Within DFT-PBEsol, V2CO [R-3m] (remark: without LO-TO splitting) is found to have an ω_max(Γ) of 785 cm⁻¹. Within BLYP, a carbon atom occupying a nitrogen lattice site (C_N) (next to 4 In and 2 Sc) in ordered Sc0.25In0.75N [Pm-3m, No. 221] (x_C = 6.25%) is found to have a computed ε(lowest unoccupied) − ε(highest occupied) of 0.000 eV. Si substituting for P in zircon-type ScPO4 [I41/amd] (1 in 6) was studied in DFT-PBEsol (remark: doubtful: the moment doesn't fit the electron count, so bands are partly filled on this k-mesh), where its net spin magnetisation per cell equals 0.776 Bohr magnetons and its maximum spin magnetic moment on a single atom equals 0.101 Bohr magnetons. In the lab, C (R-3m) shows a = 2.46, c = 10.03 Å (graphite 3R). In the lab, C (phase not stated) shows a density of 3.5 g/cm³ (293 K, higher of two allotrope values). Within rev-vdW-DF2, rhombohedral graphite (C) [R-3m, No. 166] is found to have a lattice parameter a of 2.466 Å, a length of lattice vector c of 9.944 Å, a ρ_calc of 2.286 g/cm3, an average nearest-neighbor distance of 1.424 Å and an average spacing between adjacent layers of 3.315 Å. The (100) surface of Cd5S3Te2 [I-4m2] (6.6 Å film) was studied in DFT-PBE, where its ionisation energy equals 5.2 eV. Neutral interstitial fluorine (F_i) in ordered W0.5Mo0.5S2 [P-6m2, No. 187] (24-atom supercell, referenced to the pure elements) was studied in PBE+D3(BJ), where its E_form equals -0.1 eV. Within DFT-PBE, the ordered Hf0.6Zr0.4(0 0 1) surface [C2/m, No. 12] (slab thickness = 14.5 Å) is found to have an average nearest-neighbor distance of 3.089 Å, a slab thickness between the outermost nuclei of 13.77 Å and a minimum nearest-neighbour distance of 2.989 Å. Within GFN1-xTB (tight binding), ordered Sn0.2Si0.3Ge0.5 [Imm2, No. 44] is found to have a compression modulus of 71 GPa. Experimentally, FeOF (tetragonal, P42/mnm) has an ordered moment of 4.8 μB (for Fe, neutron diffraction). FeOF [Pmn21] was studied in DFT-r2SCAN, where its maximum spin magnetic moment on a single atom equals 3.941 Bohr magnetons. Within DFT-PBEsol, CsSrBr2Cl [Pm] (remark: doubtful: the cell and its end members may not have kept one structure) is found to have an energy of mixing ΔE_mix (reference states: CsSrCl3 and CsSrBr3, both in space group Cm) of -1.915 meV/atom. Within DFT-PBEsol, the LaAu2(10-11) surface [P6/mmm, No. 191] (slab thickness = 13.5 Å) is found to have a density of states within about 0.2 eV of the Fermi energy of 0.820 states/eV per atom. the ordered Ge0.4Si0.6(0 0 1) surface [C2/m, No. 12] (slab thickness 5.3 Å, H-passivated) was studied in GLLB-SC, where its computed E_g (direct) equals 3.352 eV. Within PBE+D3(BJ), a phosphorus atom occupying a selenium lattice site (P_Se) (next to 1 Bi and 2 Sb) in BiSbSe2I2 [Pmn2_1, No. 31] (1 out of 8) is found to have a lattice parameter a of 4.109 Å, a unit-cell edge length b of 8.644 Å, a length of lattice vector c of 10.50 Å, an average nearest-neighbor distance at the 3-coordinate dopant site of 2.660 Å and a ΔV/V (per-atom volumes) of -0.749 %. As measured, PbTe (Fm-3m) has a volume of 33.73 Å³/atom (diffraction). rock-salt PbTe [Fm-3m] was studied in MACE-MPA-0 (machine-learned potential), where its volume equals 35 Å3/atom. Within DFT-PBEsol, the Mg2PtAg(1 1 0) surface [P4/mmm, No. 123] (slab thickness = 8.8 Å) is found to have an average nearest-neighbor distance of 2.693 Å, a slab thickness between the outermost nuclei of 6.902 Å and a minimum nearest-neighbour distance of 2.603 Å. TiNbRu2 [P4/mmm, No. 123] was studied in DFT (LDA), where its density of states within about 0.2 eV of the Fermi energy equals 0.808 states/eV per atom and its mean magnitude of the group velocity on the Fermi surface equals 3.363 10⁵ m/s.